| Crystal | Space group | Case | Theory | Result | measured |
|---|---|---|---|---|---|
| SnGe3Se2S2 | Pm | 2 + 2 superlattice | PBEsol | density 5.272 g/cm³; mean distance to the nearest neighbour 2.607 Å; lattice constant a 3.992 Å; lattice constant b 7.840 Å; lattice constant c 11.25 Å; β of the conventional cell 91.52 ° | - |
| Co1 Cu4 Ir1 Ni2 | Pc, #7 | 2/2 SL | PBE | density 10.78 g/cm³; mean distance to the nearest neighbour 2.522 Å; lattice constant a 8.420 Å; lattice constant b 5.111 Å; lattice constant c 4.460 Å; β of the conventional cell 90.03 ° | - |
| Ge1 O8 Si2 Sn1 | P$\bar{4}$m2, #115 | 2/2 SL | PBEsol | density 2.527 g/cm³; mean distance to the nearest neighbour 1.646 Å; lattice constant a 5.559 Å; lattice constant c 15.97 Å; mean distance from Ge to its 4 nearest neighbours 1.724 Å; mean distance from Sn to its 4 nearest neighbours 1.898 Å | - |
| Ge1 Hf1 Si1 Ti1 | Pmma, #51 | 2/2 SL | PBEsol | density 8.325 g/cm³; mean distance to the nearest neighbour 2.622 Å; lattice constant a 4.574 Å; lattice constant b 7.535 Å; lattice constant c 7.572 Å; mean distance from Ge to its 12 nearest neighbours 2.879 Å | - |
| ordered InI$_{0.5}$Br$_{0.5}$ | Amm2, #38 | 3/3 SL | PBEsol | density 5.569 g/cm³; mean distance to the nearest neighbour 3.101 Å; lattice constant a 13.76 Å; lattice constant b 4.614 Å; lattice constant c 12.30 Å; mean distance from I to its 5 nearest neighbours 3.344 Å | - |
| ordered Zn$_{0.5}$Cd$_{0.5}$Te | P3m1, #156 | 3/3 SL | PBE | density 5.470 g/cm³; mean distance to the nearest neighbour 2.747 Å; lattice constant a 4.510 Å; lattice constant c 22.39 Å; mean distance from Zn to its 4 nearest neighbours 2.722 Å; mean distance from Cd to its 4 nearest neighbours 2.830 Å | - |
| AlGaCO | R3m | 4 + 4 superlattice | PBEsol | density 4.360 g/cm³; mean distance to the nearest neighbour 1.937 Å; lattice constant a 3.262 Å; lattice constant c 61.88 Å; mean distance from Ga to its 4 nearest neighbours 1.999 Å; mean distance from Al to its 4 nearest neighbours 1.962 Å | - |
| Nb1 Sc1 | P$\bar{6}$m2, #187 | 3/3 SL | PBE | density 5.369 g/cm³; mean distance to the nearest neighbour 2.940 Å; lattice constant a 3.212 Å; lattice constant c 14.32 Å; mean distance from Sc to its 12 nearest neighbours 3.197 Å; mean distance from Nb to its 12 nearest neighbours 3.041 Å | - |
| Ba1 Li4 Na1 Si2 | P2$_{1}$/m, #11 | 2/2 SL | PBE | density 2.196 g/cm³; mean distance to the nearest neighbour 2.799 Å; lattice constant a 6.346 Å; lattice constant b 6.428 Å; lattice constant c 9.054 Å; β of the conventional cell 90.42 ° | - |
| As1 In6 N2 P2 Sb1 | P3m1, #156 | 1/1 SL | PBE | density 5.482 g/cm³; mean distance to the nearest neighbour 2.414 Å; lattice constant a 4.075 Å; lattice constant c 20.54 Å; mean distance from As to its 4 nearest neighbours 2.611 Å | - |
| ordered NiSe$_{0.5}$S$_{0.5}$ | P$\bar{3}$m1, #164 | 2/2 SL | PBE | density 6.556 g/cm³; mean distance to the nearest neighbour 2.435 Å; lattice constant a 3.569 Å; lattice constant c 10.49 Å; mean distance from S to its 6 nearest neighbours 2.416 Å; mean distance from Se to its 6 nearest neighbours 2.470 Å | - |
| Ag1 Li1 | P$\bar{3}$m1, #164 | 3/3 SL | PBEsol | density 5.616 g/cm³; mean distance to the nearest neighbour 2.777 Å; lattice constant a 2.887 Å; lattice constant c 14.11 Å; mean distance from Li to its 12 nearest neighbours 2.916 Å; mean distance from Ag to its 12 nearest neighbours 2.855 Å | Ag1 Li1 (CsCl type, Pm-3m): density 5.99 g/cm³ |
| Al1 As1 Ga1 Sb1 | Pm, #6 | 1/1 SL | PBE | density 4.532 g/cm³; mean distance to the nearest neighbour 2.542 Å; lattice constant a 7.325 Å; lattice constant b 4.239 Å; lattice constant c 7.336 Å; β of the conventional cell 109.3 ° | - |
| ordered Al$_{0.5}$Ga$_{0.5}$P | P$\bar{4}$m2, #115 | 3/3 SL | PBE | density 3.152 g/cm³; mean distance to the nearest neighbour 2.384 Å; lattice constant a 3.898 Å; lattice constant c 16.50 Å; mean distance from Ga to its 4 nearest neighbours 2.387 Å; mean distance from Al to its 4 nearest neighbours 2.384 Å | - |
| Cl1 N1 Th1 | P4/nmm, #129 | - | r²SCAN | density 7.977 g/cm³; mean distance to the nearest neighbour 2.636 Å; lattice constant a 4.089 Å; lattice constant c 7.010 Å; mean distance from Cl to its 18 nearest neighbours 3.511 Å | a = 4.095, c = 6.901 Å (X-ray diffraction) |
| HfSnCO | R3m | - | r²SCAN | density 7.933 g/cm³; mean distance to the nearest neighbour 2.222 Å; lattice constant a 3.305 Å; lattice constant c 21.59 Å; mean distance from Sn to its 6 nearest neighbours 2.828 Å | - |
| Al4 As4 Bi1 In2 P1 | P3m1, #156 | 2/2 SL | r²SCAN | density 4.755 g/cm³; mean distance to the nearest neighbour 2.502 Å; lattice constant a 4.141 Å; lattice constant c 41.26 Å; mean distance from P to its 4 nearest neighbours 2.500 Å; mean distance from Bi to its 4 nearest neighbours 2.769 Å | - |
| InAlSb2 | P3m1 | - | r²SCAN | density 4.958 g/cm³; mean distance to the nearest neighbour 2.720 Å; lattice constant a 4.486 Å; lattice constant c 7.404 Å; mean distance from Sb to its 4 nearest neighbours 2.758 Å | - |
| As4 Cd1 Mg4 Zn1 | P$\bar{4}$m2, #115 | 1/1 SL | PBE | density 4.519 g/cm³; mean distance to the nearest neighbour 2.664 Å; lattice constant a 3.933 Å; lattice constant c 13.65 Å; mean distance from Cd to its 4 nearest neighbours 2.748 Å; mean distance from Zn to its 4 nearest neighbours 2.551 Å | - |
| ordered Ta$_{0.5}$Nb$_{0.5}$Ga$_{3}$ | Cmmm, #65 | 1/1 SL | PBE | density 8.943 g/cm³; mean distance to the nearest neighbour 2.706 Å; lattice constant a 5.413 Å; lattice constant b 8.773 Å; lattice constant c 5.413 Å; mean distance from Nb to its 12 nearest neighbours 2.843 Å | - |
| Cd3STeSe | Pmm2 | 1 + 1 superlattice | PBEsol | density 5.522 g/cm³; mean distance to the nearest neighbour 2.597 Å; lattice constant a 4.344 Å; lattice constant b 13.05 Å; lattice constant c 6.109 Å; mean distance from Se to its 4 nearest neighbours 2.654 Å | - |
| Ni3 S1 Se1 | R3, #146 | 1/1 SL | PBEsol | density 6.995 g/cm³; mean distance to the nearest neighbour 2.255 Å; lattice constant a 5.793 Å; lattice constant c 7.036 Å; mean distance from S to its 6 nearest neighbours 2.240 Å; mean distance from Se to its 6 nearest neighbours 2.349 Å | - |
| wurtzite HgS | - | - | PBE | density 7.178 g/cm³; mean distance to the nearest neighbour 2.592 Å; lattice constant a 4.239 Å; lattice constant c 6.918 Å; mean distance from Hg to its 4 nearest neighbours 2.595 Å | HgS (cinnabar, P3121): density 8.187 g/cm³ (298 K, X-ray density) |
| WZ AlAs | - | - | PBEsol | density 3.692 g/cm³; lattice constant a 4.008 Å; lattice constant c 6.588 Å; mean distance from Al to its 4 nearest neighbours 2.460 Å | AlAs (zincblende, F-43m): density 3.76 g/cm³ (calculated from lattice parameter) |
| Pb1 Se1 Sn1 Te1 | P2/m, #10 | 1/1 SL | PBEsol | density 7.435 g/cm³; mean distance to the nearest neighbour 3.062 Å; lattice constant a 7.586 Å; lattice constant b 4.382 Å; lattice constant c 7.590 Å; β of the conventional cell 109.5 ° | - |
| C2 Hf3 N2 Zr3 | R3, #146 | 2/2 SL | PBEsol | density 10.03 g/cm³; mean distance to the nearest neighbour 2.254 Å; lattice constant a 5.613 Å; lattice constant c 31.35 Å; mean distance from Zr to its 4 nearest neighbours 2.287 Å; mean distance from Hf to its 4 nearest neighbours 2.261 Å | - |
| Cd2Pb2SSeTe2 | Pm | 1 + 1 superlattice | PBE | density 6.373 g/cm³; mean distance to the nearest neighbour 2.750 Å; lattice constant a 4.685 Å; lattice constant b 4.501 Å; lattice constant c 12.47 Å; β of the conventional cell 94.95 ° | - |
| CdZnS2 | P-4m2 | - | PBE | density 4.378 g/cm³; mean distance to the nearest neighbour 2.421 Å; lattice constant a 3.997 Å; lattice constant c 5.744 Å; mean distance from S to its 4 nearest neighbours 2.464 Å | - |
| ordered Hf$_{0.5}$Ti$_{0.5}$Ge | Pmma, #51 | - | PBEsol | density 9.092 g/cm³; mean distance to the nearest neighbour 2.681 Å; lattice constant a 7.568 Å; lattice constant b 3.793 Å; lattice constant c 4.729 Å; mean distance from Hf to its 12 nearest neighbours 2.914 Å | - |
| Al1 Ga2 In1 Sb4 | Pmm2, #25 | 1/1 SL | PBE | density 5.036 g/cm³; mean distance to the nearest neighbour 2.716 Å; lattice constant a 4.477 Å; lattice constant b 8.964 Å; lattice constant c 6.312 Å; mean distance from Al to its 4 nearest neighbours 2.704 Å | - |
| Cd2 Mg1 S2 Se2 Zn1 | P3m1, #156 | 2/2 SL | PBEsol | density 4.549 g/cm³; mean distance to the nearest neighbour 2.450 Å; lattice constant a 4.105 Å; lattice constant c 26.84 Å; mean distance from Zn to its 4 nearest neighbours 2.447 Å; mean distance from Mg to its 4 nearest neighbours 2.513 Å | - |
| S2 Se1 Sn1 Te1 Zr1 | P3m1, #156 | 1/1 SL | PBE+D3(BJ) | density 5.343 g/cm³; mean distance to the nearest neighbour 2.653 Å; lattice constant a 3.765 Å; lattice constant c 12.17 Å; mean distance from Sn to its 6 nearest neighbours 2.661 Å; mean distance from Zr to its 6 nearest neighbours 2.727 Å | - |